Benchmark for Ba5P9 (Fdd2)

### Volume
| source | value | notes |
|---|---|---|
| r²SCAN+rVV10 | 27.25 Å³/atom | calculated |
| measured | 27.18 Å³/atom | diffraction |